Simulation summary

SevenNet-l3i5 (machine-learned potential) gives tetragonal MnCu3N in P4/mmm (remark: not the ground state) a lowest optical-branch frequency at the BZ center (negative for an imaginary mode) of -65.21 cm^-1. GFN1-xTB (tight binding) predicts that hexagonal InN ([11-20]–[0001] shear strain: +0.75%) has a lowest optical-branch frequency at the BZ center (negative for an imaginary mode) of 67.76 cm^-1. optB88-vdW gives cubic TiPd5 in F-43m a density of states within about 0.2 eV of the Fermi energy of 0.788 states/eV per atom. When Ga0.25Al0.75N (alloy, wurtzite, P63mc) is measured, the band gap is 5.25 eV (film, 300 K, deep-UV photoluminescence). GW (G0W0 from PBE) predicts that cubic ordered Ga0.25Al0.75N in P-43m (P = 16 GPa) has a theoretical direct band gap of 4.893 eV. DFT (PBEsol) gives trigonal EuSnN2 in P3m1 (remark: doubtful: the average over energy may be far from the value at the Fermi level itself, and can even change the other way) a density of states within about 0.2 eV of the Fermi energy of 1.048 states/eV per atom. HSE03 gives tetragonal Sr3MgO4 in P4/mmm a theoretical direct band gap of 4.388 eV. DFT (PBE) predicts that cubic LiCdF3 in Pm-3m (remark: without LO-TO splitting) has a maximum zone-center phonon frequency (no LO-TO splitting) of 552 cm^-1. SCAN predicts that trigonal ordered PbS0.5Te0.5 in P3m1 has an average volume per atom of 31 Å^3/atom. PET-OMat-S+D3(BJ) (machine-learned potential) predicts that HfZrO4 in Pc (+3% biaxial strain in the (001) plane) has an E_strain of 24.98 meV/atom and an average in-plane stress (tensile positive) of 11.17 GPa. DFT (PBEsol) predicts that orthorhombic Hf4CN3 in Cmmm (lattice parameters set to Ti4CN3 values) has a theoretical bandgap of 0.0 eV. DFT (PBE) gives monoclinic AgGaB4C4 in P2/m a mean distance d_avg of the 2 nearest atoms from the Ga site of 1.998 angstrom. DFT (r2SCAN) predicts that Sc3GaN4 in P4/mmm has a modulus of rigidity (Hill average) of 155.2 GPa, an E_VRH of 374.6 GPa, a C11 of 433.0 GPa, a C12 of 65.79 GPa and a C13 of 132.9 GPa. DFT (r2SCAN) predicts that KNaNiF4 in Fmm2 has an average volume per atom of 14 Å^3/atom. DFT (PBE) predicts that rhombohedral ZrVSi2 in R-3m (lattice parameters set to ZrTaSi2 values) has a basal-plane ρλ of 16.21 10⁻¹⁶ Ω m² and a (ρλ)_c of 14.24 10⁻¹⁶ Ω m². EAM (force field) gives orthorhombic Pd3Cu in Cmmm a modulus of rigidity (Hill average) of 49.79 GPa, an E_VRH of 136.7 GPa, a νH of 0.373, a vL (polycrystal) of 4.678 km/s, a polycrystalline shear wave velocity of 2.105 km/s and a θD from elastic constants of 292.3 K. HSE06@PBE predicts that tetragonal NaAgPdH4 in P4/nmm has a theoretical bandgap of 1.5 eV. HSE06@PBE predicts that HgZn5S6 in Pm has a theoretical bandgap of 2.4 eV. PET-OMAD-S (machine-learned potential) predicts that monoclinic Ga5AlN6 in Cm ((001) in-plane biaxial strain of -1.6%) has an E_strain of 6.275 meV/atom and an average in-plane stress (tensile positive) of -5.678 GPa. DFT (PBEsol) predicts that a sheet of MgO (remark: without LO-TO splitting) has a maximum zone-center phonon frequency (no LO-TO splitting) of 551 cm^-1. Experimentally, Mo (Im-3m) has a C44 of 111 GPa (single crystal, 298 K), a Poisson's ratio of 0.3 (bcc, 298 K), a longitudinal speed of sound of 6.44 km/s (polycrystal), a transverse speed of sound of 3505 m/s (293 K) and a Debye temperature of 470 K (bcc (β), calorimetric, low-temperature specific heat). AM05 predicts that Mo in Im-3m has a C44 of 111.6 GPa, a νH of 0.303, a vL (polycrystal) of 6.669 km/s, a polycrystalline shear wave velocity of 3.547 km/s and a θD from elastic constants of 474.8 K. DFT (PBEsol) predicts that tausonite (SrTiO3) (+1% axial strain in the [111] direction) has an E_strain of 0.928 meV/atom and a uniaxial tensile stress (negative in compression) of 2.757 GPa. PBEsol+D3(BJ) predicts that rutile ZnF2 in P42/mnm (remark: doubtful) has a hole conductivity effective mass (directional harmonic mean) of 3.026 m_0. DFT (PBEsol) gives monoclinic Ta2VC3 in C2/c an average volume per atom of 10 Å^3/atom. LAK gives tetragonal LuYAl2O6 in P4/mmm (P = 1.5 GPa) a me* of 0.48 m_0.